First-principles data

In5As2Sb3 [R3m], +1.5% biaxial strain in the (11-20) plane by PET-OMAD-S (machine-learned potential) -> energy relative to the unstrained cell 3.801 meV/atom, mean in-plane stress, positive in tension 1.242 GPa
Tl2ZrF6 [#164], +2% biaxial strain in the (0001) plane by TASK -> calculated band gap 7.22 eV
BaYAgTe3 [#63] by DFT-PBEsol (remark: without LO-TO splitting) -> highest zone-center phonon 164 cm-1
Sc2Co3Al [#166] by AM05 -> volume 13.7 Å³/atom
Sc2ZnIn [#225] by AM05 -> density of states within about 0.2 eV of the Fermi level 0.793 states/eV per atom, mean Fermi velocity 2.625 10⁵ m/s
Ag4CuAl5 [P-6m2] by LDA (VWN) -> calculated band gap 0.00 eV
MgCdZn2S4 [R3m] by B1WC -> calculated band gap 2.67 eV
Ti2Mo2C3 [C2/m], +2.25% biaxial strain in the (001) plane, other dimensions held by DFT (LDA) -> calculated band gap 0.00 eV
Ag2WSe4 [#121] by rev-vdW-DF2 -> volume 27.1 Å³/atom
GeS2 [#205] by rev-vdW-DF2 -> volume 18.3 Å³/atom [measured: GeS2 (I-42d): volume 22.88 Å³/atom (diffraction)]
Na2SrSnTe4 [#121] by DFT-PBEsol (remark: without LO-TO splitting) -> highest zone-center phonon 181 cm-1
LaY2Rh3C6 [#5] by DFT-r2SCAN -> mean distance from Y to its 14 nearest neighbours 2.904 Å, mean distance from La to its 14 nearest neighbours 2.927 Å
Ca3Zn [#221] by vdW-DF3-opt1 -> volume 30.2 Å³/atom
YInTe2 [R-3m] by SevenNet-l3i5 (machine-learned potential) -> bulk modulus 26 GPa
Ga2AlSb3 [#21] by evGW@r2SCAN -> calculated band gap 1.13 eV
TiMoSi2 [Pmm2] by PET-MAD-S 1.6 (machine-learned potential) -> shear modulus (Hill average) 81.13 GPa, Young's modulus (Hill average) 208.5 GPa, Poisson's ratio (Hill average) 0.285, longitudinal speed of sound in a polycrystal 6.868 km/s, transverse speed of sound in a polycrystal 3.766 km/s, elastic Debye temperature 512.5 K
PtRhAl2 [I4/mmm] by DFT-HSE06 -> density of states within about 0.2 eV of the Fermi level 0.190 states/eV per atom, mean Fermi velocity 11.41 10⁵ m/s
MnVF6 [#148] by DFT-HSE06 (remark: doubtful: it relaxed to a cell whose proportions differ from the given one's by over 8%) -> volume 15.1 Å³/atom
IrCo3Si4 [#146] by DFT-r2SCAN -> elastic constant C44 106.7 GPa, Poisson's ratio (Hill average) 0.310, longitudinal speed of sound in a polycrystal 6.692 km/s, transverse speed of sound in a polycrystal 3.513 km/s, elastic Debye temperature 520.9 K
Mo2AlC [#166], on the lattice of Ti2AlC by DFT-r2SCAN -> density of states within about 0.2 eV of the Fermi level 1.099 states/eV per atom, mean Fermi velocity 3.023 10⁵ m/s
MgSm2Y [P4mm] by DFT-PBEsol (remark: without LO-TO splitting) -> highest zone-center phonon 206 cm-1
Na2Bi2O2SSe [P4mm], -0.75% uniaxial strain along [001] by BLYP -> energy relative to the unstrained cell 0.314 meV/atom, uniaxial stress, positive in tension -0.520 GPa
Hf2V2C3N [#47] by DFT-PBEsol -> formation energy -0.84 eV/atom
Na3TeF [#221] by DFT (LDA) -> volume 19.1 Å³/atom
Hg3Se2Te [#5] by PET-OMat-S+D3(BJ) (machine-learned potential) -> shear modulus (Hill average) 13.54 GPa, Young's modulus (Hill average) 35.20 GPa, Poisson's ratio (Hill average) 0.300, longitudinal speed of sound in a polycrystal 2.306 km/s, transverse speed of sound in a polycrystal 1.233 km/s, elastic Debye temperature 135.7 K
RbIBr2 [#166] by TASK (remark: doubtful) -> hole mass (harmonic mean over directions) 2.376 m_e
NbAu3 [P4/nmm] by DFT-PBEsol -> calculated band gap 0.00 eV
Cr2FeAl [#47], +2.4% biaxial strain in the (001) plane by PBEsol+DMFT -> largest lasting moment of a d shell in the paramagnet 0.712 μB, largest instantaneous moment of a d shell 2.136 μB, mass enhancement of the quasiparticles 1.770
RbAuO2 [#63] by DFT-PBEsol -> calculated band gap 1.57 eV
Rh2AgCu3 [#123] by DFT-r2SCAN -> volume 13.3 Å³/atom
VS2 [#166], on the lattice of TaS2 by rVV10+SOC -> magnetic moment 0.33 μB/atom
β-HgI2, at 2 GPa by DD-PBE0 -> calculated band gap 2.55 eV [measured: HgI2 (β, Cmc21) at ambient pressure: band gap 2.39 eV]